First-principles data

| formula | space group | functional | result | lab value |
|---|---|---|---|---|
| PdCuZn | #65 | PBEsol | resistivity at 300 K of a square wire 8 nm wide 11.2 μΩ cm | - |
| Li₂HfWO₆ | #146 | r²SCAN | electronic permittivity 4.72; lowest optical vibration at Γ 145 cm⁻¹; highest vibration at Γ, with the longitudinal shift 907 cm⁻¹; mean frequency of the polar vibrations 185 cm⁻¹ | - |
| ThOsP | #109 | r²SCAN | formation energy -0.96 eV per atom | - |
| NaInTe₂ | #140 | r2SCAN+rVV10 with independent particles and r2SCAN+rVV10's gap | electronic permittivity by independent particles 8.96; spread of the onset of absorption between polarisations 0.19 eV | - |
| Sc₂CI₂ | #164 | r2SCAN+rVV10 | electron effective mass 0.61 electron masses | - |
| Cu₃In₃Se₄Br₄ | #81 | r2SCAN+rVV10 | formation energy -0.63 eV per atom | - |
| Hg₃Br₂ | #12 | r2SCAN+rVV10, averaged at 300 K | mean hole mass 1.45 mₑ | - |
| TlOH·H₂O | #7 | vdW-DF2 | magnetic moment 0.00 μB per atom | - |
| LaAgO₂ | #166 | r²SCAN | electron effective mass 0.40 electron masses | - |
| CaSnSiO₅ | #15 | r2SCAN+rVV10 | volume 12.1 Å³ per atom | volume 12.17 Å³/atom (diffraction) |
| HgZn4Cl6 | P-4m2 | r²SCAN | magnetic moment 0.00 μB per atom | - |
| RbScSn2O6 | C2/m | r²SCAN | magnetic moment 0.00 μB per atom | - |
| LiGa₂ | #74 | a learned potential, on a structure that the potential relaxed and DFT didn't | volume by a learned potential, on a structure that it relaxed and DFT didn't 17.15 Å³ per atom; formation energy by a learned potential, on a structure that it relaxed and DFT didn't -0.246 eV per atom; energy above rivals by a learned potential, on a structure that it relaxed and DFT didn't 3 meV per atom | - |
| Sr₂GeS₄ | #4 | r2SCAN+rVV10 | density 3.57 g/cm³; energy above competing phases -50 meV/atom; cohesive energy 4.55 eV/atom | Sr2GeS4 (monoclinic, P21/m): density 3.56 g/cm³ (calculated from X-ray cell) |
| sodium tetrathiovanadate (Na₃VS₄) | #217 | r2SCAN+rVV10 | formation energy -1.21 eV per atom | - |
| Ca₃Mg₃Ge₂S₈ | #160 | HSE06 | formation energy -1.49 eV per atom | - |
| Pb2AlTaO6 | Fm-3m | r²SCAN | formation energy -2.43 eV per atom | - |
| TlAu₃Se₂ | #164 | r2SCAN+rVV10 | volume 26.1 Å³ per atom | - |
| Ca3Au2Zn4Ga5 | Immm | a learned potential, Reuss's bound at 300 K, on a structure that the potential relaxed and DFT didn't | Reuss bulk modulus at 300 K by a learned potential 56 GPa | - |
| La3CuGeS7 | P63 | r²SCAN | magnetic moment 0.00 μB per atom | - |
| LiIrSb | #216 | PBEsol | computed band gap 0.00 eV | - |
| anti-Th3P4-type La₄Sb₃ | - | a learned potential, quasi-harmonic to first order, on a structure that the potential relaxed and DFT didn't | mean linear thermal expansion at 300 K by a learned potential 10.8 10⁻⁶/K; mean linear thermal expansion from 300 to 1000 K by a learned potential 11.0 10⁻⁶/K; mean Grüneisen parameter at 300 K by a learned potential 1.61; thermal pressure coefficient at 300 K by a learned potential 2.06 MPa/K; thermal expansion along a at 300 K by a learned potential 10.8 10⁻⁶/K; thermal expansion along b at 300 K by a learned potential 10.8 10⁻⁶/K | - |
| Ac₄MgAlSi₆ | #194 | r²SCAN | volume 24.8 Å³ per atom | - |
| Li₂MgGe | #225 | r²SCAN | volume 15.6 Å³ per atom | - |
| Cs₂K₈U₅O₂₀ | #139 | r2SCAN+rVV10 | volume 18.1 Å³ per atom | - |
| Rb₂NaLuF₆ | #225 | r²SCAN | highest vibration at Γ, without the longitudinal shift 512 cm⁻¹; frequency of the strongest Raman line 72 cm⁻¹; scattering efficiency of the strongest Raman line above 50 cm⁻¹ 14.7 10⁻⁹ per cm and steradian; scattering efficiency of all the Raman lines above 50 cm⁻¹, longitudinal ones aside 32.7 10⁻⁹ per cm and steradian; share of the strongest Raman line in the area of all above 50 cm⁻¹, longitudinal ones aside 45 % | - |
| CsGaS₃ | #9 | r²SCAN | magnetic moment 0.00 μB per atom | - |
| SmBN2 | R-3m | r²SCAN | formation energy -1.50 eV per atom | - |
| NaCl-type tin telluride | - | r²SCAN | computed least direct gap 0.13 eV | band gap 0.18 eV (NaCl type, at L) |
| Zr₄BSe₃ | #164 | r²SCAN | volume 18.9 Å³ per atom | - |
| Li2CuP | Cmcm | r2SCAN+rVV10 | formation energy -0.58 eV per atom | - |
| SrMg₂As₂ | #139 | PBEsol | density 4.00 g/cm³ | - |